When Zr2AgAl (Pmmm) is calculated with hybrid DFT (HSE06), the calculated band gap is 0.00 eV. We ran BEEF-vdW on Ba2Ni3Ga (Pmm2, no. 25) and found that its density of states within about 0.2 eV of the Fermi level is 0.885 states/eV per atom. When In2PSb (Pmc21) is calculated with PET-OMat-S (machine-learned potential), the volume is 31.2 Å³ per atom. We ran DFT (PBEsol) on Sr2AlNbO6 (Fm-3m) (+1% biaxial strain in the (001) plane) and found that its calculated band gap is 2.96 eV. When BaCu2O2 (I41/amd) is calculated with DFT (PBEsol) (remark: doubtful), the static permittivity is 16.4. We ran HSE12 on BaNi2P2 (I4/mmm) (+1.2% biaxial strain in the (001) plane) and found that its density of states within about 0.2 eV of the Fermi level is 0.417 states/eV per atom, its energy relative to the unstrained cell is 2.933 meV/atom and its mean in-plane stress, positive in tension is 2.198 GPa. When CoGaS (Pmn21, no. 31) (lattice fixed to that of IrGaS) is calculated with DFT (r2SCAN), the lowest optical phonon at the zone centre (negative if imaginary) is 67.02 cm⁻¹. We ran DFT (r2SCAN) on BaTiF6 (R-3m, no. 166) (uniaxially strained by +2.4% along [11-20]) (remark: without LO-TO splitting) and found that its top optical phonon is 614 cm⁻¹. We ran hybrid DFT (HSE06) on ordered Ni2Sn0.5Si0.5O4 (F-43m, no. 216) (at p = 8 GPa) and found that its calculated band gap is 3.59 eV. When KNi2Se2 (I4/mmm, no. 139) is calculated with hybrid DFT (HSE06) (remark: doubtful: it relaxed to a cell whose proportions differ from the given one's by over 8%), the density of states within about 0.2 eV of the Fermi level is 0.632 states/eV per atom. When LaMnSbO6 (P312, no. 149) ((10-10) in-plane biaxial strain of -2%) is calculated with mTASK, the largest spin moment on one atom is 3.135 μB. When wurtzite ZnTe (P63mc) (+0.75% biaxial strain in the (10-10) plane) is calculated with DFT (PBEsol) (remark: without LO-TO splitting), the top optical phonon is 181 cm⁻¹. In experiments on unstrained ZnTe (zinc blende, F-43m), the highest zone-centre phonon is 177 cm⁻¹ (single crystal, 300 K, off-resonance Raman). We ran DFT (r2SCAN) on Hf6N2O (P-31m) and found that its energy of formation is -1.52 eV per atom. When ZrIr2Zn (P4/mmm) is calculated with DFT (PBEsol) (remark: doubtful), the mean Fermi velocity is 5.670 10⁵ m/s. We ran DFT (r2SCAN) on GaAl2N3 (Immm, no. 71) ((010) in-plane biaxial strain of +1.5%) and found that its energy relative to the unstrained cell is 4.984 meV/atom and its mean in-plane stress, positive in tension is 6.124 GPa. When LiGa3As2Te2 (P-4m2) is calculated with DFT (PBEsol), the hole mass (harmonic mean over directions) is 0.196 m_e, the shear modulus (Hill average) is 19.32 GPa, the Young's modulus (Hill average) is 50.60 GPa, the elastic constant C11 is 95.78 GPa and the elastic constant C12 is 14.66 GPa.